Within r²SCAN, Ag3F4 (P21/c) is found to have a calculated smallest direct band-gap energy E_g,dir of 0.43 eV.
K2LiRhBr6 (P-3m1) was studied in r2SCAN+rVV10, where its density equals 3.92 g cm⁻³, its energy relative to competing phases equals 6 meV/atom and its cohesive energy per atom equals 3.18 eV atom⁻¹.
Within r2SCANh, perovskite lanthanum scandate is found to have a calculated smallest direct band-gap energy E_g,dir of 5.52 eV, a density of 5.81 g cm⁻³ and an energy relative to competing phases of -65 meV/atom. As measured, LaScO3 (Pnma) has a band gap of 6.0 eV (onset of optical conductivity) and a density of 5.786 g/cm³ (perovskite, from unit-cell volume).
Within HSE06, Cs2NiAs2 (C2/m) is found to have a calculated smallest direct band-gap energy E_g,dir of 1.88 eV.
Mn3Pd4Pb (P4/mmm) was studied in r²SCAN, where its density equals 10.36 g cm⁻³, its energy relative to competing phases equals 82 meV/atom, its cohesive energy per atom equals 4.01 eV atom⁻¹ and its total density of states (TDOS) at E_F equals 0.32 per eV per atom.
CdAl4Sb4S (R3m) was studied in r2SCAN+rVV10, where its calculated bandgap equals 0.99 eV.
Be2P3O6F7 (R32) was studied in r²SCAN, where its density equals 1.64 g cm⁻³, its energy relative to competing phases equals -4 meV/atom and its cohesive energy per atom equals 5.07 eV atom⁻¹.
ZnFe3O2(PO4)2 (P2_1/m) was studied in r2SCAN+U, where its heat of formation equals -2.09 eV atom⁻¹.
Within PBE, Co6PtGe (Pmm2) is found to have a largest atomic magnetic moment of 1.61 Bohr magnetons, a μ_0M_s of 1.15 T, an unsigned degree of spin polarisation at E_F of 63 % and a lowest energy among non-FM spin configurations, referenced to FM of 60 meV per magnetic atom.
Tl2CdSiSe4 (I-42m) was studied in r2SCAN+rVV10, where its net spin moment equals 0.00 μ_B/atom.
Cu3AcTc4O12 (Im-3) was studied in r²SCAN, where its heat of formation equals -1.66 eV atom⁻¹.
Within r²SCAN, LuRhIn (Pnma) is found to have a mean atomic volume of 20.3 Å³ per atom. When LuRhIn (Pnma) is measured, the volume is 20.16 Å³/atom (diffraction).
Within HSE06, Pb(AsF6)F3 (C2/c) is found to have a calculated smallest direct band-gap energy E_g,dir of 4.41 eV.
Hg3Te2Br2 (I2_13) was studied in HSE06+D3, where its mean atomic volume equals 30.6 Å³ per atom. In experiments on it, the volume is 31.01 Å³/atom (diffraction).
Th2AsCl2 (R-3m) was studied in PBE, where its single-layer E_vac − E_VBM (E_vac − E_F for a metal) equals 3.58 eV, its work function difference ΔΦ between the two faces of a free-standing layer equals 0.00 eV, its calculated bandgap difference ΔE_g (isolated layer minus bulk crystal) equals 0.00 eV, its isolated-layer net areal moment density m/A equals 0 μB per nm² and its energy per unit area required to peel a layer from the bulk equals 0.60 meV/Å².
Within PBE, Fe2CoRh (P4/mmm) is found to have a largest atomic magnetic moment of 3.01 Bohr magnetons, a μ_0M_s of 2.00 T, an unsigned degree of spin polarisation at E_F of 74 % and a lowest energy among non-FM spin configurations, referenced to FM of 101 meV per magnetic atom.